DFT results

1. Ag₃CuAu₂Sn₂ (Amm2): SevenNet-0 (machine-learned potential) atomic volume 18.8 Å³ per atom
2. Ca2ZrMnO6 (Fm-3m): PET-OMat-S (machine-learned potential) (remark: not the ground state; without LO-TO splitting) highest phonon wavenumber at q = 0 (without LO–TO splitting) 832 1/cm
3. BaMgGa3 (I-4m2): r2SCAN meta-GGA atomic volume 23.7 Å³ per atom
4. AlHf4N4 (I4/m), at 8 GPa: GGA-PBEsol (remark: without LO-TO splitting) highest phonon wavenumber at q = 0 (without LO–TO splitting) 591 1/cm
5. MgGa₂S₃Se (P1): GGA-PBEsol atomic volume 22.6 Å³ per atom
6. NbTiGe₂ (P2/m): r2SCAN meta-GGA atomic volume 16.4 Å³ per atom
7. MgNi (P4/mmm): r2SCAN meta-GGA lowest Γ-point phonon frequency excluding acoustic modes (imaginary reported as negative) 280.1 1/cm
8. SnAs₂Te₄ (R3̄m): r2SCAN meta-GGA (remark: doubtful: the gap is so narrow that the bands may be inverted) average electron effective mass 0.05 m0
9. LaPtAs (I4₁md), +3% biaxial strain in the (110) plane, other dimensions held: r2SCAN meta-GGA mean nearest-neighbor separation 2.770 Å, distance from lanthanum to the closest atom in its first coordination shell 3.256 Å, largest La–ligand distance in the first coordination shell 3.406 Å
10. BeZn₅Se₆ (P3m1): SOGGA (remark: doubtful: it includes the strain energy of another functional's geometry) enthalpy of formation -0.61 eV/atom
11. mercury(I) nitrite (P2₁/c), at 3 GPa: r²SCAN+D4 atomic volume 14.0 Å³ per atom
12. boron monophosphide (P6̄m2): r2SCAN meta-GGA enthalpy of formation 0.99 eV/atom [measured: BP (F-43m): formation enthalpy = -115 kJ/mol (give or take 0.024, from β-rhombohedral boron and white phosphorus, at 298 K, by fluorine combustion calorimetry)]
13. ScHfZr2 (P4/mmm): PET-OMat-S (machine-learned potential) enthalpy of formation 0.05 eV/atom
14. GaAl₆Sb₇ (I4̄m2): PET-OMat-S (machine-learned potential) shear modulus (VRH average) 28.32 GPa, Hill Young's modulus E_H 71.17 GPa, stiffness matrix element C11 91.55 GPa, stiffness matrix element C12 19.06 GPa, stiffness matrix element C13 35.72 GPa, stiffness matrix element C33 74.56 GPa
15. ordered In₀.₅Ga₀.₅As (Pmc2₁): GGA-PBEsol enthalpy of formation -0.23 eV/atom
16. Mo4GeSn3 (P-43m): SCAN (remark: doubtful: it includes the strain energy of another functional's geometry) enthalpy of formation 1.45 eV/atom